DFT results

formula & symmetry & case & method & cell volume per atom [Å3/atom] & experiment \\
\hline
Ti$_{5}$N$_{4}$ (titanium nitride) & No. 87 & spin polarization neglected & DFT-r2SCAN & 10.5 & - \\
TlRuO4 & P-1 & - & r²SCAN+U & 12.3 & - \\
Au$_{6}$AlP$_{3}$ (gold aluminum phosphide) & No. 14 & - & r²SCAN+rVV10 & 18.4 & - \\
Bi$_{2}$IrO$_{5}$ (bismuth iridium oxide) & No. 15 & - & r²SCAN+rVV10 & 13.8 & - \\
Rh2PdSi3 & P21/c & - & DFT-r2SCAN & 14.1 & - \\
Mn$_{4}$Fe$_{3}$Sb$_{3}$ (manganese iron antimonide) & No. 164 & - & r²SCAN+rVV10 & 16.9 & - \\
Eu$_{3}$Cu$_{2}$Se$_{4}$ (europium copper selenide) & No. 143 & - & DFT-r2SCAN & 25.1 & - \\
RbKAgO(NO3) & P-1 & - & DFT-r2SCAN & 19.0 & - \\
Ca$_{2}$MnTc$_{3}$O$_{9}$ (calcium manganese technetium oxide) & No. 62 & - & r²SCAN+U & 11.3 & - \\
YFeC (yttrium iron carbide) & No. 131 & - & DFT-PBEsol & 14.9 & - \\
BaYGe2 & P21/c & - & DFT-r2SCAN & 28.2 & - \\
čejkaite (Na$_{4}$UO$_{2}$(CO$_{3}$)$_{3}$) & No. 9 & - & DFT-HSE06 & 12.8 & volume 12.68 Å³/atom (298 K, diffraction) \\
intermetallic Zr$_{2}$Ta$_{8}$Mn$_{9}$ & No. 139 & - & DFT-r2SCAN & 15.3 & - \\
MgSb2SiTe6 & P-3 & - & r²SCAN+rVV10 & 30.7 & - \\
TiMnCo$_{4}$Ge$_{2}$ (titanium manganese cobalt germanide) & No. 38 & - & DFT-r2SCAN & 12.0 & - \\
intermetallic MgZrCo$_{4}$ & No. 216 & - & DFT-PBEsol & 12.8 & - \\
La$_{2}$NiMnO$_{6}$ (lanthanum nickel manganese oxide) & No. 5 & - & r²SCAN+U & 12.0 & - \\
HfVO$_{3}$ (hafnium vanadium oxide) & No. 62 & - & r²SCAN+U & 11.6 & - \\
NiMnN$_{2}$ (nickel manganese nitride) & No. 166 & - & DFT-r2SCAN & 9.9 & - \\
LaBi2ScO6 & P21 & - & r²SCAN+rVV10 & 14.8 & - \\
Li2Cu2O3 & Cmcm & - & DFT-r2SCAN & 9.8 & - \\
Al$_{2}$Sn$_{3}$N$_{4}$ (aluminum tin nitride) & No. 160 & - & r²SCAN+rVV10 & 14.4 & - \\
Na$_{3}$CoO(CO$_{3}$)$_{2}$ & No. 2 & - & r²SCAN+U & 11.8 & - \\
intermetallic Ti$_{4}$CoNi & No. 216 & - & DFT-r2SCAN & 14.7 & - \\
BaB5O7N & P21 & - & r²SCANh & 8.3 & - \\
intermetallic CaCuBi & No. 194 & - & DFT-r2SCAN & 24.8 & - \\
Co$_{5}$Al$_{2}$Te$_{3}$ (cobalt aluminum telluride) & No. 11 & - & r²SCAN+rVV10 & 17.0 & - \\
Ruddlesden–Popper Sr$_{3}$V$_{2}$O$_{7}$ & - & - & r²SCAN+U & 12.6 & - \\
Ag$_{4}$ZnS$_{3}$ (silver zinc sulfide) & No. 1 & - & r²SCAN+rVV10 & 18.9 & - \\
Ga$_{2}$Sn$_{2}$O$_{5}$ (gallium tin oxide) & No. 4 & - & r²SCAN+rVV10 & 13.9 & - \\
Bi$_{2}$NiMnO$_{6}$ (bismuth nickel manganese oxide) & No. 15 & - & r²SCAN+U & 11.7 & - \\
PdSi$_{6}$ (palladium silicide) & No. 166 & - & DFT-r2SCAN & 18.4 & - \\